DFT results

2H-tungsten diselenide (#194); rVV10; CBM effective mass: 0.51 m_e
Mn2IrCo (#12), at p = 7.5 GPa; r2SCAN (remark: not the ground state); magnetic moment: 1.3 μ_B/atom
orthorhombic potassium niobate, (100) biaxial strain, ε = -1.5%; PBEsol; strain energy: 5.669 meV per atom; mean in-plane stress σ∥ (positive = tensile): -4.454 GPa
TaN (P63/mmc); LDA; calculated E_gap: 0.0 eV [measured: TaN (ε, hexagonal, P-62m): band gap = 0 eV (a metal, no gap)]
LiBaBiTeO6 (#216); LDA+U (remark: doubtful); reciprocal of the direction-averaged inverse hole effective mass: 1.302 m_e
La2YAlO6 (R-3); SevenNet-l3i5 (machine-learned potential) (remark: without LO-TO splitting); highest Γ-point phonon frequency: 661 cm⁻¹
rock-salt zinc oxide (#225); PBE+U; calculated direct gap Eg,dir: 2.026 eV [measured: ZnO (P63mc): band gap = 3.37 eV (300 K)]
BaCoNiAs2 (#119); LDA (remark: doubtful: it includes the strain energy of another functional's geometry); ΔEf: -0.7 eV/atom
PdPtOTe (#25); PBEsol; ΔEf: -0.2 eV/atom
C15 HfCo2 (Fd-3m); LDA; magnetic moment: 0.0 μ_B/atom
In3GaN4 (Pm), +1% biaxial strain in the (001) plane; PBE; strain energy: 2.107 meV per atom; mean in-plane stress σ∥ (positive = tensile): 2.230 GPa
ferric oxide (#167), (0001) biaxial strain, ε = -0.8%; rigid-ion Morse (force field); mean atomic volume: 9 Å³ per atom [measured: unstrained Fe2O3 (R-3c): volume = 10.04 Å³/atom (diffraction)]